PBEsol gives 1T-CrTe2 (P-3m1) a lattice constant a of 3.750 Å and a lattice constant c of 5.986 Å. As measured, it has a = 3.79, c = 6.1 Å (1T, quoted from earlier experiment).
HSE06+D3 predicts that Eu3Sb4S9 (Pnma) has a theoretical band gap of 0.71 eV.
HSE06 gives As1 Se3 Tl3 (R3m) an energy of formation of -0.35 eV per atom.
r²SCANh gives SnNb2O6 (C2/c) a theoretical band gap of 2.53 eV. Measurements on it find an optical gap of 2.33 eV (roughly, with about 2.45 eV in most powders from a flux, at an unstated temperature, by diffuse reflectance).
optB88-vdW predicts that Ca(OH)2 (P-3m1) has an energy of formation of -2.03 eV per atom. In experiments on it, the formation enthalpy is -986.1 kJ/mol (298.15 K, assessed experimental reference value).
B3LYP predicts that rhombohedral Sm (remark: 4f moments left out) has a spin moment of Sm of 0.00 μB. As measured, Sm (R-3m) has an ordered moment of 0.1 μB (rhombohedral, for Sm).
HSE06 predicts that scheelite ZrGeO4 has an elastic constant C33 of 322 GPa, an elastic constant C44 of 79.7 GPa and an elastic constant C66 of 110 GPa.
PBE0, Reuss's bound, as under hydrostatic pressure gives siderite (FeCO3) (R-3c) a bulk modulus of 114 GPa. In experiments on it, the bulk modulus is 123.7 GPa (siderite).
HSE06, corrected for spin-orbit coupling gives Ag2 Ba1 S4 Sn1 (I222) an energy of formation of -0.89 eV per atom.
PBEsol gives Mn2Al3Si3O11(OH)3 (P21/m) an energy of formation of -2.37 eV per atom.
vdW-DF3-opt2 gives La2S3 (Pnma) a lattice constant a of 7.544 Å, a lattice constant b of 4.137 Å and a lattice constant c of 15.749 Å. In the lab, it shows a = 7.66, b = 4.22, c = 15.95 Å (diffraction, on the paper's own axes).
rev-vdW-DF2 predicts that Ca2 Mg1 O7 Si2 (P-421m) has an isotropic shear modulus of 38.5 GPa, an isotropic Young's modulus of 101 GPa, an isotropic Poisson's ratio of 0.316, an elastic constant C11 of 150 GPa, an elastic constant C12 of 84.2 GPa and an elastic constant C13 of 51.2 GPa. In the lab, it shows a C11 of 175 GPa (295 K, piezoelectric resonance) and a C13 of 66 GPa (295 K, piezoelectric resonance).